Computed values

Q: What does GGA-PBEsol give for Ge9Si in I-4m2?
A: The G$_{Hill}$ is 44.73 GPa, the Hill-averaged Young's modulus is 108.8 GPa, the C$_{11}$ is 128.4 GPa, the C$_{12}$ is 22.63 GPa and the C$_{13}$ is 41.42 GPa.

Task: estimate the SevenNet-l3i5 (machine-learned potential) result for orthorhombic HfTaSi in Pnma.
Answer: G$_{Hill}$ 58.91 GPa, Hill-averaged Young's modulus 156.3 GPa, VRH Poisson's ratio 0.327, polycrystalline longitudinal sound velocity 4.352 km s⁻¹, S-wave velocity of the polycrystalline material 2.206 km s⁻¹ and θ$_D$ from elastic constants 282.4 K

Q: What does PET-OMat-S+D3(BJ) (machine-learned potential) give for HfGe5N8 in R-3m?
A: The G$_{Hill}$ is 144.2 GPa, the Hill-averaged Young's modulus is 350.7 GPa, the C$_{11}$ is 437.7 GPa, the C$_{12}$ is 102.6 GPa, the C$_{13}$ is 95.10 GPa and the C$_{33}$ is 393.1 GPa.

Q: What does MACE-MPA-0 (machine-learned potential) give for tetragonal ordered CaZr$_{0.5}$Ti$_{0.5}$O$_2$S in I4mm?
A: The G$_{Hill}$ is 41.26 GPa, the Hill-averaged Young's modulus is 106.9 GPa, the C$_{11}$ is 194.3 GPa, the C$_{12}$ is 47.04 GPa, the C$_{13}$ is 56.68 GPa and the C$_{33}$ is 102.8 GPa.

Q: What does DFT-LDA give for WZ GaAs?
A: The G$_{Hill}$ is 43.77 GPa, the Hill-averaged Young's modulus is 110.1 GPa, the total energy per atom referenced to the zinc-blende (B3) structure is 11.74 meV atom⁻¹, the VRH Poisson's ratio is 0.258 and the Vickers hardness H$_V$ from an empirical formula is 6.609 GPa.
In the lab, GaAs (F-43m) shows a Poisson's ratio of 0.24. In the lab, GaAs (phase not stated) shows a shear modulus of 46.6 GPa (isotropic average). In the lab, GaAs (sphalerite, F-43m) shows a Knoop hardness of 7.5 GPa (single crystal, 25 g load, varies with orientation). In the lab, GaAs (zincblende, F-43m) shows a Young's modulus of 120.4 GPa (isotropic polycrystal average).

Q: What does rigid-ion Morse (force field) give for trigonal Li$_2$Sr$_2$Mg$_2$O$_5$ in P$\bar{3}$m1?
A: The G$_{Hill}$ is 46.81 GPa, the Hill-averaged Young's modulus is 123.1 GPa, the C$_{11}$ is 152.2 GPa, the C$_{12}$ is 92.42 GPa, the C$_{13}$ is 76.05 GPa and the C$_{33}$ is 207.1 GPa.

Task: estimate the MACE-MPA-0 (machine-learned potential) result for tetragonal Lu$_4$Sb$_2$O in I4/mmm (remark: doubtful: it relaxed to a cell whose proportions differ from the given one's by over 8%).
Answer: G$_{Hill}$ 12.36 GPa, Hill-averaged Young's modulus 35.20 GPa, C$_{11}$ 112.0 GPa, C$_{12}$ 54.17 GPa, C$_{13}$ 55.40 GPa and C$_{33}$ 150.5 GPa

Task: estimate the SevenNet-0 (machine-learned potential) result for cubic ordered Hg$_{0.5}$Zn$_{0.5}$In$_2$O$_4$ in F$\bar{4}$3m.
Answer: G$_{Hill}$ 40.08 GPa, Hill-averaged Young's modulus 108.7 GPa, C$_{11}$ 163.3 GPa, C$_{12}$ 106.8 GPa, C$_{44}$ 50.68 GPa and VRH Poisson's ratio 0.356

Q: What does PET-MAD-S 1.6 (machine-learned potential) give for hexagonal TiGeC$_2$ in P6$_3$mc?
A: The G$_{Hill}$ is 79.21 GPa, the Hill-averaged Young's modulus is 204.2 GPa, the C$_{11}$ is 295.3 GPa, the C$_{12}$ is 90.12 GPa, the C$_{13}$ is 108.9 GPa and the C$_{33}$ is 246.1 GPa.

Q: What does PET-OMAD-S (machine-learned potential) give for rhombohedral CuRh$_2$N$_2$Cl$_2$ in R3m?
A: The G$_{Hill}$ is 34.64 GPa, the Hill-averaged Young's modulus is 94.83 GPa, the C$_{11}$ is 184.6 GPa, the C$_{12}$ is 91.71 GPa, the C$_{13}$ is 83.11 GPa and the C$_{33}$ is 199.4 GPa.

Q: What does PBE+D3(BJ) give for monoclinic ordered Mg$_{0.5}$Zn$_{0.5}$Cl$_2$ in P2/m?
A: The G$_{Hill}$ is 12.48 GPa, the Hill-averaged Young's modulus is 31.89 GPa and the VRH Poisson's ratio is 0.278.

Q: What does GGA-PBEsol give for tetragonal Ba$_4$Zr$_3$SnO$_{12}$ in P4/mmm?
A: The G$_{Hill}$ is 97.33 GPa, the Hill-averaged Young's modulus is 242.8 GPa, the C$_{11}$ is 312.4 GPa, the C$_{12}$ is 82.51 GPa and the C$_{13}$ is 84.07 GPa.

Task: estimate the PET-OMAD-S (machine-learned potential) result for Al3P2As in P3m1.
Answer: G$_{Hill}$ 40.45 GPa, Hill-averaged Young's modulus 103.4 GPa, C$_{11}$ 140.6 GPa, C$_{12}$ 51.65 GPa, C$_{13}$ 41.97 GPa and C$_{33}$ 148.6 GPa

Task: estimate the GGA-PBE result for Na8SeS3 in Pm-3m.
Answer: G$_{Hill}$ 17.24 GPa, Hill-averaged Young's modulus 42.64 GPa, C$_{11}$ 51.09 GPa, C$_{12}$ 14.96 GPa and C$_{44}$ 16.71 GPa

Q: What does MACE-MPA-0 (machine-learned potential) give for tetragonal BaSrRuTiO$_6$ in P4/nmm?
A: The G$_{Hill}$ is 77.69 GPa, the Hill-averaged Young's modulus is 201.3 GPa, the Γ-point frequency of the computational cell's topmost phonon branch is 733.1 cm⁻¹ and the energy relative to the F$\bar{4}$3m ordering is 21.21 meV atom⁻¹.

Q: What does EAM (force field) give for CoNi2Cu2 in R3m?
A: The G$_{Hill}$ is 68.85 GPa, the Hill-averaged Young's modulus is 178.7 GPa, the C$_{11}$ is 269.1 GPa, the C$_{12}$ is 103.1 GPa, the C$_{13}$ is 76.96 GPa and the C$_{33}$ is 275.1 GPa.

Q: What does SevenNet-0 (machine-learned potential) give for LiAgH2O2 in Pma2 (remark: doubtful: it relaxed to a cell whose proportions differ from the given one's by over 8%)?
A: The G$_{Hill}$ is 15.25 GPa, the Hill-averaged Young's modulus is 38.83 GPa, the VRH Poisson's ratio is 0.273, the polycrystalline longitudinal sound velocity is 3.519 km s⁻¹, the S-wave velocity of the polycrystalline material is 1.966 km s⁻¹ and the θ$_D$ from elastic constants is 298.1 K.

Q: What does SevenNet-l3i5 (machine-learned potential) give for trigonal Ga$_4$Al$_2$P$_3$As$_3$ in P3m1 (in the In$_4$Al$_2$P$_3$As$_3$ lattice)?
A: The G$_{Hill}$ is 33.14 GPa, the Hill-averaged Young's modulus is 73.29 GPa, the C$_{11}$ is 79.03 GPa, the C$_{12}$ is 10.39 GPa, the C$_{13}$ is 6.51 GPa and the C$_{33}$ is 74.36 GPa.

Q: What does PET-MAD-S 1.6 (machine-learned potential) give for orthorhombic ordered Cd$_{0.5}$Zn$_{0.5}$Te in Pmc2$_1$?
A: The G$_{Hill}$ is 15.90 GPa, the Hill-averaged Young's modulus is 42.37 GPa, the VRH Poisson's ratio is 0.333, the polycrystalline longitudinal sound velocity is 3.344 km s⁻¹, the S-wave velocity of the polycrystalline material is 1.675 km s⁻¹ and the θ$_D$ from elastic constants is 176.7 K.

Q: What does GGA-PBEsol give for trigonal Sc$_3$C$_2$Br in P$\bar{3}$m1?
A: The G$_{Hill}$ is 71.41 GPa, the Hill-averaged Young's modulus is 175.2 GPa, the C$_{11}$ is 243.6 GPa, the C$_{12}$ is 66.47 GPa and the C$_{13}$ is 43.29 GPa.

Task: estimate the GGA-PBEsol result for wurtzite InN.
Answer: G$_{Hill}$ 53.91 GPa, Hill-averaged Young's modulus 143.1 GPa, C$_{11}$ 216.8 GPa, C$_{12}$ 109.5 GPa, C$_{13}$ 90.46 GPa and C$_{33}$ 225.3 GPa
Experimentally, InN (P63mc) has a C12 of 104 GPa (wurtzite, 300 K). Experimentally, InN (P63mc) has a C11 of 225 GPa (film, grazing-incidence inelastic x-ray scattering), a C13 of 108 GPa (film, grazing-incidence inelastic x-ray scattering) and a C33 of 265 GPa (film, grazing-incidence inelastic x-ray scattering).

Q: What does SevenNet-l3i5 (machine-learned potential) give for cubic CaFeH$_3$ in Pm$\bar{3}$m?
A: The G$_{Hill}$ is 36.14 GPa, the Hill-averaged Young's modulus is 97.95 GPa, the C$_{11}$ is 163.7 GPa, the C$_{12}$ is 87.14 GPa and the C$_{44}$ is 34.78 GPa.

Q: What does MACE-MPA-0 (machine-learned potential) give for orthorhombic ordered Ga$_{0.5}$In$_{0.5}$P$_{0.5}$Sb$_{0.5}$ in Pmm2?
A: The G$_{Hill}$ is 23.79 GPa, the Hill-averaged Young's modulus is 62.05 GPa, the VRH Poisson's ratio is 0.304, the Vickers hardness H$_V$ from an empirical formula is 3.593 GPa, the polycrystalline longitudinal sound velocity is 4.111 km s⁻¹ and the S-wave velocity of the polycrystalline material is 2.181 km s⁻¹.

Task: estimate the MACE-MPA-0 (machine-learned potential) result for cubic In in Fm$\bar{3}$m.
Answer: G$_{Hill}$ 3.27 GPa, Hill-averaged Young's modulus 9.47 GPa, C$_{11}$ 31.07 GPa, C$_{12}$ 28.15 GPa, C$_{44}$ 5.58 GPa and VRH Poisson's ratio 0.446
Measurements on In (A6, I4/mmm) find a shear modulus of 3.68 GPa. Measurements on In (I4/mmm) find a Poisson's ratio of 0.45 (polycrystal, ultrasonic pulse-echo). Measurements on In (tetragonal, I4/mmm) find a Young's modulus of 10.7 GPa.

Q: What does WC give for rhombohedral Be$_2$Zn$_3$S$_3$Se$_2$ in R3m (remark: doubtful)?
A: The G$_{Hill}$ is 37.69 GPa, the Hill-averaged Young's modulus is 97.10 GPa, the C$_{11}$ is 122.8 GPa, the C$_{12}$ is 50.49 GPa, the C$_{13}$ is 45.02 GPa and the C$_{33}$ is 165.3 GPa.

Task: estimate the PET-OMAD-S (machine-learned potential) result for cubic ordered In$_{0.75}$Ga$_{0.25}$P in P$\bar{4}$3m.
Answer: G$_{Hill}$ 32.16 GPa, Hill-averaged Young's modulus 83.19 GPa, C$_{11}$ 95.56 GPa, C$_{12}$ 52.90 GPa, C$_{44}$ 42.35 GPa and VRH Poisson's ratio 0.293

Q: What does PET-OMAD-S (machine-learned potential) give for Cu6AlGe in Pmm2?
A: The G$_{Hill}$ is 50.43 GPa and the Hill-averaged Young's modulus is 134.2 GPa.

Q: What does PET-OMAD-S (machine-learned potential) give for Sn4S5SeTe2 in Cm?
A: The G$_{Hill}$ is 18.99 GPa and the Hill-averaged Young's modulus is 48.10 GPa.

Q: What does CHGNet 0.3.0 (machine-learned potential) give for cubic Laves phase DyAl$_2$?
A: The G$_{Hill}$ is 11.68 GPa, the Hill-averaged Young's modulus is 33.37 GPa, the C$_{11}$ is 95.22 GPa, the C$_{12}$ is 70.25 GPa, the C$_{44}$ is 11.17 GPa and the VRH Poisson's ratio is 0.429.

Q: What does GGA-PBEsol give for Cd4Hg2SeS5 in P3m1?
A: The G$_{Hill}$ is 16.64 GPa, the Hill-averaged Young's modulus is 45.65 GPa, the C$_{11}$ is 87.62 GPa, the C$_{12}$ is 48.11 GPa and the C$_{13}$ is 42.41 GPa.

Q: What does PET-MAD-S 1.6 (machine-learned potential) give for TaNb3N4 in Pmm2?
A: The G$_{Hill}$ is 219.0 GPa and the Hill-averaged Young's modulus is 525.5 GPa.

Q: What does PET-OMat-S (machine-learned potential) give for rock-salt YBi?
A: The G$_{Hill}$ is 26.23 GPa, the Hill-averaged Young's modulus is 67.20 GPa, the C$_{11}$ is 119.5 GPa, the C$_{12}$ is 16.89 GPa, the C$_{44}$ is 16.15 GPa and the VRH Poisson's ratio is 0.281.